First-principles data

PBE0@PBE predicts that WMoSeTe3 (P3m1, #156) ((0001) in-plane biaxial strain of -1.2%) has a calculated E_gap of 1.72 eV. PET-OMAD-S+D3(BJ) (machine-learned potential) gives Hf2Zr2SnS10 (P-3m1, #164) ((0001) in-plane biaxial strain of +0.75%) a cell volume per atom of 20.7 Å^3/atom. As measured, CsCu2Cl3 (Cmcm) has a = 9.498, b = 11.887, c = 5.594 Å (diffraction, on the paper's own axes). DFT (PBEsol) predicts that CsCu2Cl3 (Cmcm) has a cell parameter a of 9.707 Å, a lattice constant b of 12.22 Å, a c-axis lattice parameter of 5.163 Å, a density of 3.973 g/cc and a mean distance to the closest neighbouring atom of 2.491 Å. PET-OMat-S (machine-learned potential) predicts that Pb3C2Ge (P63mc, #186) (remark: without LO-TO splitting) has a highest phonon wavenumber at q = 0 (without LO–TO splitting) of 450 cm-1. r2SCAN meta-GGA gives an atomically thin sheet of yttrium chloride a m_h* (harmonic average over directions) of 2.963 m_0. HSE06 hybrid DFT predicts that AlLuO3 (P3m1, #156) has a calculated E_gap of 4.79 eV. DFT (PBE) predicts that BiSbPI (P3m1, #156) (remark: doubtful: it includes the strain energy of another functional's geometry) has a ΔE_f of 0.00 eV/atom. Experimentally, unstrained CsO4Cl (orthorhombic, Pnma) has a density of 3.327 g/cm³ (277 K). DFT (PBE) predicts that cubic CsO4Cl (-1% axial strain in the [110] direction) has a density of 2.928 g/cc, a mean distance to the closest neighbouring atom of 1.788 Å, a shortest Cl nearest-neighbour distance of 1.466 Å and a longest center-to-vertex distance in the Cl coordination polyhedron of 1.467 Å. MACE-MPA-0 (machine-learned potential) gives Pd2CoPtGe4 (Pm, #6) a lowest zone-centre optic mode frequency (negative when imaginary) of 74.81 cm-1. GW (G₀W₀@PBE) gives BiSbSe2Br2 (P21/m, #11) a calculated E_gap of 1.90 eV. As measured, FeB (Pnma) has a formation enthalpy of -0.377 eV/atom (orthorhombic, 298 K). DFT (PBE) predicts that FeB (Pnma) (remark: doubtful: it includes the strain energy of another functional's geometry) has a ΔE_f of -0.37 eV/atom. PET-OMat-S (machine-learned potential) predicts that Zr3Co3Ge2Si (P-6, #174) (remark: without LO-TO splitting) has a highest phonon wavenumber at q = 0 (without LO–TO splitting) of 396 cm-1.